Calculated properties

| compound | symmetry | case | measured | method | remark | result |
|---|---|---|---|---|---|---|
| tetragonal PbTiBa2O6 | P4/mmm | - | - | PBEsol | doubtful | mean electronic relative permittivity 6.298; long-wavelength refractive index (mean over directions) 2.510 |
| 4H-SiC | - | +0.8% strain applied along the [1-100] axis | unstrained SiC (4H, P63mc): electronic permittivity = 6.56 (in the basal plane) | r2SCAN | - | mean electronic relative permittivity 6.635 |
| ZnRh2O4 | Fd-3m | - | - | PBEsol | doubtful | mean electronic relative permittivity 9.043; long-wavelength refractive index (mean over directions) 3.007 |
| orthorhombic HgMgF4 | Cmmm | - | - | PBE | - | mean electronic relative permittivity 2.643; lowest optical phonon at the zone centre (negative if imaginary) 48.09 cm⁻¹ |
| wurtzite AlSb | - | -2% isotropic strain within the (10-10) plane | unstrained AlSb (F-43m): electronic permittivity = 10.2 (optical dielectric constant) | PBE | doubtful | mean electronic relative permittivity 11.58 |
| orthorhombic CaSrPI | Pmm2 | external pressure of 1.5 GPa | - | PBEsol | doubtful | mean electronic relative permittivity 4.946 |
| orthorhombic TiSiO4 | Cmmm | under uniaxial strain of -2.25% in the [100] direction, other dimensions fixed | - | PBE | doubtful | mean electronic relative permittivity 5.702 |
| Al3As2Sb | I-4m2 | - | - | PBEsol | doubtful | mean electronic relative permittivity 10.72 |
| tetragonal ZrO2 | P4_2/nmc | - | electronic permittivity = 4.9 (tetragonal, orientation average); ZrO2 (phase not stated): size of the birefringence = 0.07; ZrO2 (tetragonal, P42/nmc): refractive index = 2.05 (film, visible region, approximate) | PBEsol | - | mean electronic relative permittivity 5.588; long-wavelength refractive index (mean over directions) 2.364; birefringence (extraordinary less ordinary index) -0.130 |
| orthorhombic Si2N2O | Cmc2_1 | +2% strain applied along the [001] axis | unstrained Si2N2O (sinoite, Cmc21): refractive index = 1.74 (at 589 nm, least principal value) | PBE+D3(BJ) | - | mean electronic relative permittivity 3.353; long-wavelength refractive index (mean over directions) 1.831 |
| TiSiC2 | P3m1 | +2% biaxial strain in the (0001) plane | - | PBE | doubtful | mean electronic relative permittivity 13.45 |
| orthorhombic Al3InP2As2 | Pmm2 | -1.5% isotropic strain within the (010) plane | - | PBEsol | doubtful | mean electronic relative permittivity 9.642 |
| rock-salt NaF | Fm-3m | - | electronic permittivity = 1.74 (rocksalt, long-wavelength electronic), refractive index = 1.326 (at 589 nm) | PBEsol | - | mean electronic relative permittivity 1.884; long-wavelength refractive index (mean over directions) 1.373; birefringence (extraordinary less ordinary index) 0.000 |
| cubic Na3SbSe4 | I-43m | +2.4% biaxial strain in the (001) plane, other dimensions held | - | PBE | doubtful | mean electronic relative permittivity 5.738; long-wavelength refractive index (mean over directions) 2.395 |
| gamma-Sn3N4 | - | - | - | r2SCAN+D3(BJ) | doubtful | mean electronic relative permittivity 7.281; long-wavelength refractive index (mean over directions) 2.698 |
| monoclinic AlInSc4N6 | C2/m | under uniaxial strain of +2% in the [001] direction, other dimensions fixed | - | PBE | doubtful | mean electronic relative permittivity 9.265; long-wavelength refractive index (mean over directions) 3.044 |